Computed values

When In3Ga3N2As4 (P3m1) is calculated with r2SCAN, the theoretical density is 5.791 g/cm3, the ⟨d<sub>NN</sub>⟩ is 2.299 Å, the a is 3.899 Å, the cell parameter along the c axis is 19.19 Å and the average of the 4 shortest interatomic distances from the N site is 2.251 Å.
When Au1 Ir1 Mn1 V1 (Pmmm, no. 47) is calculated with PBEsol+DMFT, the maximum PM-phase persistent d-shell moment is 2.593 Bohr magnetons and the largest instantaneous d-shell moment m<sub>inst</sub> is 3.083 Bohr magnetons.
We ran r2SCAN on In2 Ni1 Yb1 (Cmcm, no. 63) (uniaxial [010] strain of -3%, laterally clamped) and found that its ⟨d<sub>NN</sub>⟩ is 2.684 Å, its distance from indium to the closest atom in its first coordination shell is 2.640 Å and its longest In bond length in the first coordination shell is 3.348 Å.
We ran optPBE-vdW on Cu6 In1 Sn1 (P-6m2, no. 187) ((0001) in-plane biaxial strain of +0.75%) and found that its density of electronic states g(E) within roughly 0.2 eV on either side of the Fermi level is 0.316 states/eV per atom, its E<sub>strain</sub> is 0.603 meV/atom and its mean biaxial stress (tension positive) is 0.988 GPa.
We ran HSE06 on C3 Ga6 N2 (R-3m, no. 166) and found that its formation enthalpy is 0.17 eV per atom.
We ran rVV10 on Br1 Ge1 H3 (Cmc2<sub>1</sub>, no. 36) (remark: doubtful) and found that its harmonic average of the effective mass of holes over crystal directions is 1.129 m0.
We ran OFR2 on Ge2 Ti1 Zr2 (P4/mbm, no. 127) and found that its calculated VBM–CBM gap is 0.00 eV.
When Co1 F6 Y1 (R-3, no. 148) (lattice parameters set to InCoF<sub>6</sub> values) is calculated with PBEsol, the spin polarization ratio near the Fermi energy is -100 % and the maximum spin magnetic moment on a single atom is 3.115 Bohr magnetons.
We ran MACE-MPA-0 (machine-learned potential) on InTe (Fm-3m) and found that its polycrystalline longitudinal sound velocity is 2.942 km s⁻¹, its S-wave velocity of the polycrystalline material is 1.524 km s⁻¹ and its Debye temperature from elastic wave velocities is 161.3 K. Experimentally, InTe (I4/mcm) has a Debye temperature of 169 K (single crystal, calorimetric, T^3 term of the specific heat).
When Nb2Co4Al3 (P-3m1) is calculated with PBEsol, the a is 4.153 Å, the cell parameter along the c axis is 7.836 Å, the theoretical density is 7.130 g/cm3 and the ⟨d<sub>NN</sub>⟩ is 2.506 Å.
We ran LAK on ordered In<sub>0.5</sub>Ga<sub>0.25</sub>Al<sub>0.25</sub>P (R3m, no. 160) and found that its calculated VBM–CBM gap is 1.70 eV. Measurements on In0.5Ga0.25Al0.25P (alloy, F-43m) find a band gap of 2.25 eV (disordered alloy, at direct-indirect crossover composition).
When Se1 Zr3 (Cmcm, no. 63) is calculated with MACE-MPA-0 (machine-learned potential) (remark: without LO-TO splitting), the ω<sub>max</sub>(Γ) is 190 cm⁻¹.
We ran LDA on B2 Ce1 Mn3 (P6/mmm, no. 191) (remark: doubtful: it includes the strain energy of another functional's geometry) and found that its formation enthalpy is -0.27 eV per atom.
When InGaB2As4 (Cm) (at 10 GPa) is calculated with HSE06, the calculated lowest direct bandgap is 0.993 eV and the median ħω of optical transitions is 5.224 eV.
When Co4 Ga3 Ge1 (P4/mmm, no. 123) (10 GPa) is calculated with r2SCAN, the density of electronic states g(E) within roughly 0.2 eV on either side of the Fermi level is 0.388 states/eV per atom, the spin polarization ratio near the Fermi energy is 42.32 % and the maximum spin magnetic moment on a single atom is 0.729 Bohr magnetons.
We ran PBEsol+DMFT on NbPd5Si (P4/mmm) and found that its maximum PM-phase persistent d-shell moment is 0.411 Bohr magnetons, its largest instantaneous d-shell moment m<sub>inst</sub> is 1.787 Bohr magnetons and its effective mass enhancement is 1.158.
When ordered TiTaSe<sub>3.5</sub>Te<sub>0.5</sub> (Pm, no. 6) (-3% (001) biaxial strain, out-of-plane dimension fixed) is calculated with LDA, the density of electronic states g(E) within roughly 0.4 eV on either side of the Fermi level is 0.459 states/eV per atom.
When Mg1 O3 Zn2 (P-3m1, no. 164) ((0001) in-plane biaxial strain of +1.6%) is calculated with HSE06, the calculated VBM–CBM gap is 3.23 eV. Experimentally, Mg1 O3 Zn2 (alloy, P63mc) has a band gap of 3.99 eV (film, optical transmission).
We ran M11 on La1 Rb1 Se2 (R-3m, no. 166) and found that its calculated lowest direct bandgap is 7.919 eV.
We ran revTPSS on Hf1 O7 Sr3 Zr1 (I4mm, no. 107) (lattice parameters set to Sr<sub>3</sub>HfTiO<sub>7</sub> values) and found that its harmonic average of the effective mass of holes over crystal directions is 1.306 m0.
We ran rev-vdW-DF2 on Al1 Cu1 La1 (P-6m2, no. 187) and found that its formation enthalpy is -0.33 eV per atom.
When Ag2 Pd1 Y3 (P4/mmm, no. 123) is calculated with MACE-MPA-0 (machine-learned potential), the bulk modulus K is 68 GPa.
We ran PBEsol on Cr1 F6 Hf1 (I4/mmm, no. 139) (ferromagnetic (110) sheets with alternating magnetization) and found that its maximum spin magnetic moment on a single atom is 3.690 Bohr magnetons and its total energy with respect to the ferromagnetically initialized calculation is -3.17 meV per Cr atom.
We ran PBEsol on Ge2 Ta1 (P6<sub>2</sub>22, no. 180) and found that its volume per atom is 15.8 Å^3/atom. As measured, it has a volume of 15.79 Å³/atom (diffraction).